Calculated properties

Formula & Space group & System & Theory & Remark & Result & experimental value \\
\hline
W$_{4}$Te$_{3}$Se$_{5}$ & Cm & - & PET-MAD-S 1.6+D3(BJ) (machine-learned potential) & - & lowest optical phonon at the zone centre (negative if imaginary) 15.00 cm⁻¹ & - \\
BaAgNiAl$_{5}$ & C2/m & -1.5% uniaxial strain along [010] & DFT (r2SCAN) & - & longest distance from Ni to its first shell of neighbours 2.527 Å; mean transverse strain 0.279 % & - \\
SrMgZnSi$_{2}$ & I$\bar{4}$ & - & MS2 & - & density of states within about 0.4 eV of the Fermi level 0.212 states/eV per atom & - \\
Li2AgAuP4 & P1 & - & DFT (PBEsol) & - & volume 17.0 Å³/atom & - \\
MnFe$_{6}$Ge$_{6}$ & P6/mmm & +2% uniaxial strain along [11-20], other dimensions held & DFT (PBEsol) & - & density of states within about 0.4 eV of the Fermi level 0.911 states/eV per atom; spin polarisation near the Fermi level -49.60 %; largest spin moment on one atom 3.608 μB; energy relative to the unstrained cell 4.355 meV/atom; uniaxial stress, positive in tension 5.239 GPa & - \\
Cs2CdF4 & I4/mmm & on the lattice of Cs2MnF4 & DFT (r2SCAN) & - & elastic constant C44 6.13 GPa; Poisson's ratio (Hill average) 0.376; longitudinal speed of sound in a polycrystal 3.820 km/s; transverse speed of sound in a polycrystal 1.705 km/s; elastic Debye temperature 212.2 K & - \\
PtNiSi$_{2}$ & Pm & -1.6% biaxial strain in the (001) plane & DFT (PBEsol) & - & volume 13.2 Å³/atom & - \\
Mn$_{2}$CrSiS$_{6}$ & R3 & - & DFT (PBEsol) & - & volume 15.0 Å³/atom & - \\
K$_{2}$PdNiH$_{6}$ & P$\bar{3}$m1 & - & BLYP & - & density of states within about 0.2 eV of the Fermi level 0.070 states/eV per atom & - \\
gallium arsenide & P6$_{3}$/mmc & on the lattice of AlAs & hybrid DFT (HSE06) & - & density of states within about 0.2 eV of the Fermi level 0.292 states/eV per atom; mean Fermi velocity 9.084 10⁵ m/s & - \\
C$_{5}$H$_{9}$NO$_{3}$S & P1 & at 1.5 GPa & r2SCAN+D3(BJ) & doubtful: two programs disagree under rVV10 & shortest distance from O to its first shell of neighbours 1.051 Å & - \\
Be$_{2}$BO$_{3}$H & R$\bar{3}$c & - & DFT (r2SCAN) & - & hole mass (harmonic mean over directions) 1.475 m_e & - \\
V7Sn & I4/mmm & - & DFT (r2SCAN) & without LO-TO splitting & top optical phonon 301 cm-1 & - \\
Y$_{2}$Ir$_{2}$Co & Immm & - & PBEsol+DMFT & - & largest lasting moment of a d shell in the paramagnet 1.043 μB; largest instantaneous moment of a d shell 1.682 μB; mass enhancement of the quasiparticles 2.446 & - \\
SNF$_{3}$ & Pnma & at 6 GPa & DD-PBE0 & - & calculated band gap 8.97 eV & - \\
TiCuSi & P6$_{3}$/mmc & - & DFT (r2SCAN) & - & energy of formation -0.51 eV/atom & - \\
MgGeS$_{2}$ & P4/mmm & - & GAM & - & elastic constant C33 117.5 GPa; elastic constant C44 39.02 GPa; Poisson's ratio (Hill average) 0.210; longitudinal speed of sound in a polycrystal 5.788 km/s; transverse speed of sound in a polycrystal 3.508 km/s; elastic Debye temperature 426.9 K & - \\
AlGa$_{3}$Sn$_{4}$Se$_{4}$ & Pm & - & r2SCAN+rVV10 & - & volume 28.1 Å³/atom & - \\
Pt$_{5}$Al$_{6}$ & Immm & - & MACE-MPA-0 (machine-learned potential) & - & volume 15.3 Å³/atom & - \\
Nb$_{2}$NiPt & Pmm2 & at 2 GPa & hybrid DFT (HSE06) & - & volume 15.0 Å³/atom & - \\
MnGe$_{3}$S$_{2}$Te$_{2}$ & R$\bar{3}$m & - & MACE-MPA-0 (machine-learned potential) & - & elastic constant C44 32.16 GPa; Poisson's ratio (Hill average) 0.323; longitudinal speed of sound in a polycrystal 4.038 km/s; transverse speed of sound in a polycrystal 2.063 km/s; elastic Debye temperature 242.4 K & - \\
LaZr$_{2}$Sn & Cmcm & - & GAM & - & density of states within about 0.2 eV of the Fermi level 1.238 states/eV per atom & - \\
C$_{18}$H$_{10}$Cl$_{2}$O$_{2}$S$_{2}$ & P$\bar{1}$ & at 1.5 GPa & evGW0@r2SCAN & - & calculated band gap 2.91 eV & C18H10Cl2O2S2 (P-1) at ambient pressure: optical gap 2.08 eV (295 K, optical spectroscopy) \\
cubic perovskite BTO & - & at 4 GPa & DFT (r2SCAN) & - & mean electron mass 0.63 m_e & BaTiO3 (P4mm) at ambient pressure: electron mass 6.5 m_e \\